Calculated properties

| Formula | Space group | System | Functional | Remark | Result | experiment |
|---|---|---|---|---|---|---|
| ScZr2Zn6 | - | (10-10) film, about 13 Å thick ({11-20} on the underlying hexagonal axes), with Li for the outermost Zn | HSE06 | - | electronic density of states near the Fermi level (within about 0.2 eV) 0.749 states/eV per atom | - |
| IrRh2In3 | - | (010)-cut slab, ~13 Å thick ({110} of the parent cubic lattice), outermost In replaced by Ga | PBEsol | - | electronic density of states near the Fermi level (within about 0.2 eV) 0.572 states/eV per atom | - |
| MnN | Fm-3m | Se substituting for N, 1 in 16 | MACE-MPA-0 (machine-learned potential) | not the ground state | substitution energy E_sub 2.85 eV | - |
| tetragonal In2SSe2 | I41md | - | r2SCAN | - | unit-cell parameter a 7.487 angstrom; lattice parameter c 12.14 angstrom | - |
| YScAs2O8 | I-4m2 | neutral Y-on-Sc antisite, 48-atom cell, from the pure elements | r2SCAN | - | ΔEf -1.04 eV | - |
| monoclinic Cr3FeCo8 | Cm | - | PBEsol | - | ρ_calc 9.349 g/cm3; average nearest-neighbor distance 2.400 angstrom; unit-cell parameter a 4.880 angstrom; unit cell dimension b 7.808 angstrom; lattice parameter c 6.486 angstrom; β (conventional cell) 100.8 deg | - |
| beta-digallium triselenide | Cc | Sc incorporated on the Ga sublattice (site 2 of 2), 1/20 substitution | SevenNet-0 (machine-learned potential) | - | substitution energy E_sub -1.89 eV | - |
| orthorhombic gallium tantalate | Cmmm | S incorporated on the O sublattice (next to 1 Ga and 2 Ta), 1/16 substitution | HSE06 | - | theoretical largest energy gap near the Fermi level 3.050 eV; theoretical occupied-unoccupied gap 3.050 eV | undoped GaTaO4 (P2/c): band gap = 4.61 eV (powder, diffuse reflectance) |
| hexagonal TiNbMo2N4 | P-6m2 | neutral Nb vacancy defect, 32-atom host supercell | PBEsol | - | electronic density of states near the Fermi level (within about 0.4 eV) 0.524 states/eV per atom | - |
| CoSeBr | Pmmn | sheet, 1 layer | HISS | - | theoretical bandgap 0.00 eV | - |
| orthorhombic Ga3BP4 | Amm2 | - | PBEsol+D3 | doubtful: it includes the strain energy of another functional's geometry | E_mix (ref. GaP and BP, both P42/mnm) 155.6 meV atom⁻¹ | - |
| WMn2Si | P4/mmm | neutral W vacancy, 32-atom cell | vdW-DF2 | - | theoretical occupied-unoccupied gap 0.000 eV | - |
| triclinic In2AlAs2Sb | P1 | neutral In vacancy defect (site 2 of 4), 24-atom host supercell, chemical potentials taken from the elemental phases | PBEsol | doubtful | ΔEf 2.22 eV | - |
| monoclinic CaMgCu | P21/c | Sn incorporated on the Mg sublattice, 1/8 substitution | PBEsol | - | substitution energy E_sub -1.11 eV | - |
| monoclinic Mg3HfTiMnN6 | C2 | - | HSE06 | doubtful | electron effective mass 0.44 m₀ | - |
| monoclinic La6CN2O3 | C2/m | - | HSE06 | - | bulk modulus K 127 GPa | - |